First-principles data

When WFe2B2 (space group Pmc21) is calculated with PBE, the maximum local moment m_max is 1.75 μ_B, the saturation magnetic polarisation Js is 0.00 T, the magnitude of the spin polarization at the Fermi level is 0.0 % and the min(E_non-FM) − EFM is -22 meV per magnetic atom. As measured, Cr2Se3 (R-3) has an ordered moment of 2.6 μB (for Cr, 6.5 K, quoted from the magnetic structure study of Adachi et al.). We ran PBE on rhombohedral Cr2Se3 and found that its maximum local moment m_max is 2.64 μ_B, its saturation magnetic polarisation Js is 0.00 T, its magnitude of the spin polarization at the Fermi level is 43 % and its min(E_non-FM) − EFM is -17 meV per magnetic atom. We ran r2SCAN+rVV10 on cobalt tantalum telluride (CoTaTe2) (space group P21/c, No. 14) and found that its maximum local moment m_max is 1.05 μ_B, its saturation magnetic polarisation Js is 0.00 T, its magnitude of the spin polarization at the Fermi level is 0.0 % and its min(E_non-FM) − EFM is -20 meV per magnetic atom. When strontium silver iron oxide (Sr2AgFeO6) (space group I4/m, No. 87) is calculated with r2SCAN+U, the maximum local moment m_max is 3.16 μ_B, the saturation magnetic polarisation Js is 0.00 T, the magnitude of the spin polarization at the Fermi level is 0.0 % and the min(E_non-FM) − EFM is -33.7 meV per magnetic atom. We ran PBE on intermetallic CePt3Al2 (space group P6/mmm, No. 191) and found that its maximum local moment m_max is 0.87 μ_B, its saturation magnetic polarisation Js is 0.00 T, its magnitude of the spin polarization at the Fermi level is 0.0 % and its min(E_non-FM) − EFM is -7 meV per magnetic atom. When Al2CoO4 (Fd-3m) is measured, the ordered moment is 2.4 μB (spinel, powder, for Co, 1.6 K, zero-field 59Co NMR with measured hyperfine coupling). We ran PBE on Al2CoO4 spinel and found that its maximum local moment m_max is 2.34 μ_B, its saturation magnetic polarisation Js is 0.00 T and its min(E_non-FM) − EFM is -25 meV per magnetic atom. We ran r2SCAN+U on copper nickel titanium oxide (Cu2NiTiO4) (space group P2/m, No. 10) and found that its maximum local moment m_max is 1.67 μ_B, its saturation magnetic polarisation Js is 0.00 T and its min(E_non-FM) − EFM is -4 meV per magnetic atom. When PdCr2Se4 (space group Fd-3m) is calculated with r2SCAN, the maximum local moment m_max is 2.85 μ_B, the saturation magnetic polarisation Js is 0.41 T, the magnitude of the spin polarization at the Fermi level is 24 % and the min(E_non-FM) − EFM is 39 meV per magnetic atom. We ran r2SCAN+U+rVV10 on MnCrB2O5 (space group P-1) and found that its maximum local moment m_max is 4.13 μ_B, its saturation magnetic polarisation Js is 0.00 T and its min(E_non-FM) − EFM is -24 meV per magnetic atom. We ran r2SCAN on vanadium tin selenide (V3Sn2Se2) (space group C2, No. 5) and found that its maximum local moment m_max is 1.76 μ_B, its saturation magnetic polarisation Js is 0.00 T and its min(E_non-FM) − EFM is -105 meV per magnetic atom. When ClF3Pd2 (space group Pmn21, No. 31) is calculated with r2SCAN, the maximum local moment m_max is 1.34 μ_B and the saturation magnetic polarisation Js is 0.00 T. We ran r2SCAN+U on Li4NiO6Sb (space group C2, No. 5) and found that its maximum local moment m_max is 0.99 μ_B, its saturation magnetic polarisation Js is 0.00 T and its min(E_non-FM) − EFM is -1 meV per magnetic atom.